DFT results

Within r2SCAN+D3(BJ), B6N5P in P-6m2, #187 is found to have an average volume per atom of 10 Å^3/atom.

Within DFT-PBE, AlGa3As4 in Pmm2, #25 (remark: without LO-TO splitting) is found to have a top zone-centre optical mode of 359 cm⁻¹.

Within DFT-PBE, TiZr3S8 in Amm2, #38 is found to have a formation energy from the elements of -1.2 eV per atom.

CoTi in Pm-3m, #221 was studied in WC, where its magnetic moment per atom equals 0.3 μB/atom.

Within DFT-PBE, AlFeBi2O6 in R3, #146 (remark: not the ground state; doubtful) is found to have a hole effective mass (harmonic mean over directions) of 4.325 m_e.

Nb3Ta2As5 in R-3m, #166 was studied in WC, where its calculated E_g equals 0.0 eV.

Within DFT (LDA), Ge2SiC in P3m1, #156 (at 4 GPa) is found to have an average volume per atom of 17 Å^3/atom.

Within DFT-r2SCAN, TaNb2WO8 in P-1 (-2% uniaxial strain along [010]) is found to have a lattice parameter a of 4.978 Å, a length of lattice vector b of 5.542 Å, a c-axis length of 5.698 Å, a mass per unit volume of 8.196 g cm⁻³, an average distance from each atom to its closest neighbor of 1.994 Å and a minimum first-shell coordination distance d_min of O of 1.960 Å.

TiSiC2 in P3m1 was studied in MACE-MPA-0 (machine-learned potential) (remark: without LO-TO splitting), where its top zone-centre optical mode equals 637 cm⁻¹.

Zn5CdO6 in Cm, #8 (+0.8% uniaxial strain along [001]) was studied in PET-MAD-S 1.6 (machine-learned potential), where its average volume per atom equals 12 Å^3/atom.

Within DFT-PBE, NiIrHf2 in P4/mmm, #123 is found to have an average volume per atom of 17 Å^3/atom.

In experiments on NbNO (P21/c), the band gap is 2.1 eV (film). NbNO in I41md (at 16 GPa) was studied in DFT-PBE, where its calculated smallest direct gap equals 1.435 eV.

FeVN2 in R-3m was studied in MACE-MPA-0 (machine-learned potential) (remark: doubtful: it relaxed to a cell whose proportions differ from the given one's by over 8%), where its elastic stiffness coefficient c44 equals 67.43 GPa, its ν_H equals 0.418, its polycrystalline longitudinal sound velocity equals 7.071 km/s, its polycrystalline shear wave velocity equals 2.657 km/s and its Debye temperature from elastic wave velocities equals 440.8 K.

Within DFT-PBE, Cu3In2AlO6 in C2/m (at 6 GPa) is found to have an average volume per atom of 12 Å^3/atom.

NiPd2Si6 in I4/mmm, #139 (on the lattice of Co2NiSi6) was studied in DFT-PBEsol, where its near-Fermi-level density of states (DOS, window half-width ≈ 0.2 eV) equals 0.271 states/eV per atom.

Within DFT-PBEsol, MoTiCaO6 in P312, #149 (-2% uniaxial strain along [0001]) is found to have a strain energy of 1.660 meV/atom and an applied uniaxial stress (σ > 0 for tension) of -1.882 GPa.

Within EAM (force field), L10 NiFe (remark: without LO-TO splitting) is found to have a top zone-centre optical mode of 297 cm⁻¹.

TiSc2SrO6 in R32, #155 was studied in DFT-HSE06, where its calculated E_g equals 3.5 eV.

MgCd3Cu2O6 in P3m1 (+1.6% biaxial strain in the (0001) plane) was studied in DFT-r2SCAN, where its lattice parameter a equals 3.620 Å, its mass per unit volume equals 5.883 g cm⁻³, its average distance from each atom to its closest neighbor equals 2.053 Å, its minimum first-shell coordination distance d_min of Cu equals 1.868 Å, its distance from Cu to its farthest first-shell neighbor equals 2.111 Å and its strain perpendicular to the (0001) plane equals -1.889 %.

rock-salt PbSe in Fm-3m, #225 (started as rocksalt) was studied in GFN1-xTB (tight binding), where its energy relative to the Cmcm phase equals 12.32 meV/atom.

Within DFT-PBE, Zr2Ti3N5 in R-3m is found to have an average volume per atom of 11 Å^3/atom.

In2CdSe2Te2 in C2, #5 (-1.5% uniaxial strain along [100]) was studied in PBEsol+D3(BJ), where its average electron effective mass equals 0.08 m_e.

GeSb2S4 in R-3m, #166 was studied in rVV10, where its near-Fermi-level density of states (DOS, window half-width ≈ 0.2 eV) equals 0.429 states/eV per atom.

Within DFT (LDA), Hg2SeTe in P3m1, #156 (remark: doubtful) is found to have an elastic stiffness coefficient c44 of 11.86 GPa, a ν_H of 0.381, a polycrystalline longitudinal sound velocity of 2.888 km/s, a polycrystalline shear wave velocity of 1.266 km/s and a Debye temperature from elastic wave velocities of 136.0 K.

Within HSE06@PBE, In2AlSb3 in C2221 (on the lattice of Ga2AlSb3) is found to have a calculated E_g of 1.5 eV.

Within PBE+D3(BJ), Pb2KPCl2 in P-6m2, #187 is found to have a calculated smallest direct gap of 0.669 eV.

Within DFT-PBEsol, C15 Al2Sr is found to have a near-Fermi-level density of states (DOS, window half-width ≈ 0.2 eV) of 0.488 states/eV per atom, a shear modulus (VRH average) of 39.84 GPa, a VRH Young's modulus of 95.08 GPa, an elastic stiffness coefficient c11 of 101.5 GPa, an elastic stiffness coefficient c12 of 26.77 GPa and an elastic stiffness coefficient c44 of 41.59 GPa.

Co3Hf3Ge2Si in P-62m, #189 was studied in PET-OMat-S (machine-learned potential), where its elastic stiffness coefficient c44 equals 113.2 GPa, its ν_H equals 0.293, its polycrystalline longitudinal sound velocity equals 5.036 km/s, its polycrystalline shear wave velocity equals 2.726 km/s and its Debye temperature from elastic wave velocities equals 367.9 K.

Bi4SSeTe4 in C2/m, #12 was studied in SevenNet-l3i5 (machine-learned potential) (remark: doubtful: it includes the strain energy of another functional's geometry), where its formation energy from the elements equals -0.3 eV per atom.

Sn2GeSi in Pmm2, #25 (-0.5% biaxial strain in the (001) plane) was studied in DFT-PBEsol, where its near-Fermi-level density of states (DOS, window half-width ≈ 0.2 eV) equals 0.056 states/eV per atom.

Experimentally, unstrained Zn3P2 (P42/nmc) has a band gap of 1.5 eV (300 K, direct). alpha-Zn3P2 in P42/nmc, #137 (-0.8% uniaxial strain along [100]) was studied in DFT-PBE, where its calculated smallest direct gap equals 0.270 eV.

Within MACE-MPA-0 (machine-learned potential), GaInPSb in R3m, #160 (+1.5% biaxial strain in the (0001) plane) (remark: without LO-TO splitting) is found to have a top zone-centre optical mode of 314 cm⁻¹.